Al₂GaN₃ (space group #36), substitutional C on the N site (CN) (next to 2 Al and 2 Ga), substitution level 1/18 by PET-OMat-S (machine-learned potential) -> substitutional energy 3.72 eV
Fe₂GaO₄ (space group #227) by PBE+U -> mean atomic volume 10.8 Å³/atom
marcasite-type RuSb2 (space group Pnnm) by DFT (PBE) -> unit-cell edge length a 6.019 Å, unit cell dimension b 6.743 Å, unit-cell parameter c 3.224 Å [lab value: a = 5.951, b = 6.674, c = 3.179 Å (X-ray diffraction, on the paper's own axes)]
Au₂S₃Sn (space group #9), neutral S vacancy (VS) (site 1 of 3), 36-atom simulation cell by DFT (PBE) -> computed maximum gap around the Fermi energy 0.811 eV, computed electronic gap between occupied and empty levels 0.811 eV
hafnium diselenide, atomically thin sheet by DFT (PBEsol) -> ionisation energy 5.47 eV
PbSi5 (space group P3m1), Al substituting for Pb, 1 in 4 by r2SCAN meta-GGA -> DOS within ~0.4 eV of EF 0.091 states/eV per atom
GeO₆Si₂ (space group #21) by MACE-MPA-0+D3(BJ) (machine-learned potential) -> mean atomic volume 14.6 Å³/atom
Co₂GeNiSi(112̄0) surface (space group #187), film 5.7 angstroms in thickness by vdW-DF -> DOS within ~0.2 eV of EF 1.217 states/eV per atom
ordered Sn₀.₂Si₀.₈ (space group #8), neutral Si vacancy (VSi) (site 5 of 8), 30-site supercell, μ_Si at the Si-rich limit by SCAN (remark: doubtful: it includes the strain energy of another functional's geometry) -> ΔEf 3.69 eV
ε-Au₃In(100) surface, film 4.7 angstroms in thickness by DFT (PBEsol) -> specific surface energy 0.80 J/m^2
niobium iron antimonide (space group #216), neutral Cu interstitial (Cuᵢ), 24-atom simulation cell by mBJ (remark: doubtful: the moment doesn't fit the electron count, so bands are partly filled on this k-mesh) -> net spin magnetisation per cell 0.778 μB, largest local spin magnetic moment μ_spin 0.243 μB
In3PAs2 (space group Imm2), (010) surface, 19.0 Å film by WC (remark: doubtful: it includes the strain energy of another functional's geometry) -> specific surface energy 0.51 J/m^2
cooperite (platinum(II) sulfide) by MACE-MPA-0 (machine-learned potential) -> elastic modulus C44 18.25 GPa, Poisson's ratio (Hill) 0.396, isotropic aggregate VP 3.981 km s⁻¹, speed of sound (shear waves, polycrystal) 1.655 km s⁻¹, θD^el 208.6 K
Ga₂STe₂ (space group #9) by r2SCAN+rVV10 -> G_VRH 15.63 GPa, Hill-averaged Young's modulus 40.26 GPa, maximum phonon frequency at Γ (simulation cell) 325.6 1/cm, Poisson's ratio (Hill) 0.288, isotropic aggregate VP 3.259 km s⁻¹, speed of sound (shear waves, polycrystal) 1.779 km s⁻¹
magnesium metastannate, film with its surfaces parallel to the (0001) planes, t ≈ 10 Å, outermost Mg atoms replaced with Ca by HSEsol -> EA 0.98 eV
rocksalt scandium monosulfide(110) surface (space group #225), film 5.5 angstroms in thickness by optB86b-vdW -> DOS within ~0.2 eV of EF 0.685 states/eV per atom
MoReS₄ (space group #12), atomically thin sheet, thickness 1 layer by DFT-LDA -> E_vac − EF 4.74 eV
V5S4 (space group I4/m), N substituting for S, 1 in 12 by DFT (PBEsol) -> DOS within ~0.4 eV of EF 0.620 states/eV per atom
Ge₂NiTi (space group #31) by DFT-LDA -> DOS within ~0.2 eV of EF 0.486 states/eV per atom
Co2PdNi (space group R-3m) by DFT (PBEsol) -> total magnetic moment per atom 1.05 μB/atom
ordered Sc₀.₅Al₀.₅N(110) surface (space group #123), film 8.5 angstroms in thickness by DFT-LDA -> ionisation energy 3.86 eV
SbScSnTe₄, atomically thin sheet by DFT (PBEsol) -> average nearest-neighbour interatomic distance 2.921 Å, vertical height h between the lowest and highest atoms 11.02 Å, unit-cell edge length a 4.205 Å, unit cell dimension b 7.309 Å, mean bond length at the Sc site for 6-fold coordination 2.939 Å
NbS₂Te₂W (space group #187), neutral native Te interstitial (Teᵢ), pure-element reservoirs, 24-atom supercell by SevenNet-0 (machine-learned potential) (remark: doubtful: it includes the strain energy of another functional's geometry) -> ΔEf 3.97 eV
Ba₂O₆PbTi (space group #99), neutral Ba vacancy (VBa), pure-element reservoirs, 30-atom supercell by r2SCAN+rVV10 (remark: doubtful: it includes the strain energy of another functional's geometry) -> ΔEf 10.19 eV